{"formula": "WMoO6", "sg": "P4/mmm", "case": "at 2.5 GPa", "xc": "GGA-PBEsol", "volume per atom [Å³ per atom]": 13.6}
{"formula": "PtAg3", "sg": "Pnnm", "xc": "EAM (force field)", "volume per atom [Å³ per atom]": 16.0}
{"formula": "NbS2", "sg": "P-3m1", "xc": "r²SCAN+rVV10", "volume per atom [Å³ per atom]": 19.4}
{"formula": "BaPbNb2O6", "sg": "P4/mmm", "xc": "GGA-PBEsol", "volume per atom [Å³ per atom]": 13.3}
{"formula": "ordered PbSe0.5Te0.5", "sg": "P3m1", "xc": "MACE-MPA-0 (machine-learned potential)", "volume per atom [Å³ per atom]": 41.4}
{"formula": "CuAl", "sg": "Pm-3m", "xc": "LDA", "volume per atom [Å³ per atom]": 12.5, "expt.": "CuAl (C2/m): volume 14.03 Å³/atom (diffraction)"}
{"formula": "Ag3SbSe3", "sg": "R3c", "xc": "PET-OMat-S+D3(BJ) (machine-learned potential)", "volume per atom [Å³ per atom]": 23.0}
{"formula": "ordered Hg0.125Zn0.875Se0.125Te0.875", "sg": "Pm", "case": "ε_[001] = +2%, uniaxial", "xc": "GGA-PBE", "volume per atom [Å³ per atom]": 30.0}
{"formula": "FeZnTe2", "sg": "P-4m2", "case": "ε_[110] = +3.6%, uniaxial", "xc": "rev-vdW-DF2", "volume per atom [Å³ per atom]": 25.1}
{"formula": "6H-SiC", "sg": "P63mc", "case": "+1.5% biaxial strain in the (0001) plane", "xc": "GGA-PBE", "volume per atom [Å³ per atom]": 10.8, "expt.": "unstrained SiC (6-layer polytype, P63mc): volume 10.36 Å³/atom (diffraction)"}
{"formula": "Ba3Zr2SnO9", "sg": "Cmmm", "xc": "SevenNet-l3i5 (machine-learned potential)", "volume per atom [Å³ per atom]": 15.2}
{"formula": "PbSiGe6", "sg": "Amm2", "xc": "GGA-PBEsol", "volume per atom [Å³ per atom]": 25.2}
{"formula": "YNbCoPd", "sg": "Amm2", "case": "at 6 GPa", "xc": "GGA-PBEsol", "volume per atom [Å³ per atom]": 16.6}
{"formula": "RbPbI2Br", "sg": "Pmmm", "case": "p = 1.5 GPa, initial space group Pmmm", "xc": "GGA-PBEsol", "volume per atom [Å³ per atom]": 39.7}
{"formula": "HfTi2Si3", "sg": "Cmmm", "xc": "PET-OMat-S (machine-learned potential)", "volume per atom [Å³ per atom]": 15.8}
{"formula": "smithsonite (ZnCO3)", "sg": "R-3c", "xc": "LDA", "volume per atom [Å³ per atom]": 9.0, "expt.": "volume 9.39 Å³/atom (diffraction)"}